Computed values

BaSrF2Br2 (P4mm) / HSE06 / computed smallest direct gap: 6.134 eV
CuSr2LiSb2 (P-6m2) / PBEsol / shear modulus (Hill average): 33.47 GPa / Young's modulus (Hill average): 80.33 GPa / elastic constant C11: 106.1 GPa / elastic constant C12: 24.77 GPa / elastic constant C13: 24.14 GPa
RhMgSb (F-43m) / r2SCAN / energy of formation: -0.57 eV/atom
AlB3N3As (R3m) / optB88-vdW / volume: 9.2 Å³/atom
ZnCr2 (I4/mmm) / r2SCAN (remark: not the ground state; doubtful) / volume: 12.2 Å³/atom
B2AsSb (P-4m2), [001] axis strained uniaxially by -0.75% / PET-OMat-S (machine-learned potential) / volume: 16.1 Å³/atom
Ta2AlC MAX phase (P63/mmc), -3% biaxial strain in the (11-20) plane, other dimensions held / PBEsol / density of states within about 0.2 eV of the Fermi level: 0.303 states/eV per atom / energy relative to the unstrained cell: 41.68 meV/atom / mean in-plane stress, positive in tension: -16.71 GPa
RbCsH2Cl4 (I422) / HSE06+BSE / binding energy of the lowest direct exciton: 0.999 eV / energy of the lowest bright exciton: 5.692 eV / refractive index at 589 nm with excitons: 1.753
AuGeAs2 (C2/m), 20 GPa / BLYP / volume: 18.3 Å³/atom
BaBO3 (P1), at 4.5 GPa / PBEsol / lowest optical phonon at the zone centre (negative if imaginary): 71.17 cm⁻¹ / mean electronic relative permittivity: 3.236 / long-wavelength refractive index (mean over directions): 1.799
D023 InPd3, uniaxially strained by +2% along [001], zero transverse strain / PBEsol / lowest optical phonon at the zone centre (negative if imaginary): 97.17 cm⁻¹
3R graphite (carbon) / r2SCAN+rVV10 (remark: without LO-TO splitting) / top optical phonon: 1594 cm-1; vs measured: C (diamond, Fd-3m): highest zone-centre phonon 1332 cm⁻¹ (single crystal, Raman)
Ga5PAs3Sb (R3m) / r2SCAN (remark: doubtful: the gap is so narrow that the bands may be crossed or inverted) / computed smallest direct gap: 0.108 eV
Ga4InN3As2 (R3m) / r2SCAN / lowest optical phonon at the zone centre (negative if imaginary): 41.63 cm⁻¹
PbGe2SSe2 (P-3m1) / LDA (remark: doubtful: it includes the strain energy of another functional's geometry) / energy of formation: -0.33 eV/atom
CuSn4 (Ccce), +2% uniaxial strain along [010] / r2SCAN / volume: 24.2 Å³/atom
MnP-type platinum monogermanide (Pnma) / r2SCAN / density: 13.53 g/cm³ / mean distance to the nearest neighbour: 2.484 Å / lattice constant a: 5.783 Å / lattice constant b: 3.702 Å / lattice constant c: 6.136 Å / mean distance from Ge to its 8 nearest neighbours: 2.703 Å; vs measured: a = 5.719, b = 3.697, c = 6.084 Å (diffraction, on the paper's own axes)
Ti2CrSiC4 (P3m1) / PBEsol / energy of formation: 0.03 eV/atom
InCuZr (F-43m), in the unit cell of ZrAuIn / PBEsol / lowest optical phonon at the zone centre (negative if imaginary): 139.1 cm⁻¹
V2ScYO8 (I-4m2) / PBEsol / mean electronic relative permittivity: 4.714 / mean lattice thermal conductivity at 300 K: 2.951 W/(m K) / lattice thermal conductivity across the c axis at 300 K: 2.759 W/(m K) / lattice thermal conductivity along the c axis at 300 K: 3.337 W/(m K) / mean lattice thermal conductivity at 300 K with a single isotope of each element: 2.953 W/(m K) / long-wavelength refractive index (mean over directions): 2.171
boron nitride (BN) (P-6m2), uniaxially strained by +1.5% along [0001], zero transverse strain / DD-PBE0 / computed band gap: 6.51 eV; vs measured: unstrained BN (P-6m2): optical gap 6.04 eV (deep-UV cryogenic micro-photoluminescence of the exciton)
Sn2La4Ca2CN (I4/mmm) / SCAN+rVV10 / volume: 26.2 Å³/atom
CoFeVGe (F-43m) / PBEsol / volume: 11.4 Å³/atom
Nb2PdS4Te2 (C2/m) / rVV10 / bulk modulus: 38 GPa